First-principles data

At the DFT (LDA) level, hexagonal close-packed titanium (uniaxial strain ∥ [11-20]: +0.5%) shows a V/N of 16 Å³/atom. Experiment gives unstrained Ti (P63/mmc) a volume of 17.64 Å³/atom (diffraction).
At the DFT-PBEsol level, ordered Mg0.75Cd0.25S (space group P-4m2) shows a V/N of 23 Å³/atom.
According to DFT-r2SCAN, K2PbBi2 (space group Ibam) has a V/N of 44 Å³/atom.
At the PET-OMat-S (machine-learned potential) level, NbAuAl2 (space group P4/mmm) (biaxially strained by +1% in the (100) plane) shows a V/N of 17 Å³/atom.
At the DFT-r2SCAN level, indium orthoniobate (space group Pnc2) shows a V/N of 12 Å³/atom. Measurements on InNbO4 (P2/c) find a volume of 11.96 Å³/atom (diffraction).
According to DFT-r2SCAN, Ta2Al3Sn (space group Fmmm) has a V/N of 22 Å³/atom.
According to DFT-PBEsol, ordered Ga0.5Al0.5As0.5Sb0.5 (space group Pmc21) has a V/N of 26 Å³/atom.
At the PET-OMat-S (machine-learned potential) level, MgHg2Te3 (space group Imm2) (at p = 2 GPa) shows a V/N of 34 Å³/atom.
At the DFT-PBEsol level, ordered Si0.25Ge0.75O2 (space group P1) shows a V/N of 16 Å³/atom.
According to PET-MAD-S 1.6 (machine-learned potential), ScAl5N6 (space group P3m1) has a V/N of 11 Å³/atom.
According to DFT (LDA), Ge4AsP3 (space group I4mm) (at 9 GPa) has a V/N of 16 Å³/atom.
At the DFT-r2SCAN level, Sc2SbBi (space group P63/mmc) (at p = 2 GPa) shows a V/N of 26 Å³/atom.